[r2SCAN meta-GGA] La2Ni3Ga2 (space group #11), neutral nickel antisite on the gallium site (Ni_{Ga}), cell size N_atoms = 28: mean outward displacement of first-shell atoms from the defect site = 0.074 Å, maximum atomic displacement in the host lattice = 0.373 Å
[r2SCAN meta-GGA] Fe3Ge2 (space group R-3m), (10-11) surface, 4.2 Å film: net spin moment = 1.6 Bohr magnetons per atom
[HSE03] ScZr4N4 (space group I4/m): average DOS within approximately ±0.4 eV of the Fermi level = 0.313 states/eV per atom
[HSE06 hybrid DFT] Tb2O3 (space group P-3m1) (remark: doubtful: the run may have ended in a false, metastable or unconverged electronic or spin state): calculated VBM–CBM gap = 0.0 eV [measured: Tb2O3 (Ia-3): band gap = 3.8 eV (optical edge)]
[PET-OMat-S (machine-learned potential)] La3FeGa3Ge2 (space group P-62m): arithmetic mean of the Voigt and Reuss shear moduli = 37.95 GPa, isotropic Young's modulus in the Voigt–Reuss–Hill (VRH) scheme = 95.20 GPa, elastic tensor component C11 = 90.41 GPa, elastic tensor component C12 = 37.67 GPa, elastic tensor component C13 = 53.57 GPa, elastic tensor component C33 = 127.3 GPa
[r2SCAN meta-GGA] LaZnAs2, (100) film, about 8 Å thick (on the ordered crystal's own axes), with Mg for the outermost Zn: work function = 3.7 eV
[r2SCAN+D3(BJ)] Sb2AsSe2 (space group #12), bismuth dopant on an antimony site (Bi_{Sb}) (3-fold site), 1 out of 12: energy of substitution = -0.1 eV
[r2SCAN meta-GGA] MnNi2Zn (space group #225), (110) slab, t_film = 6.0 Å: calculated VBM–CBM gap = 0.0 eV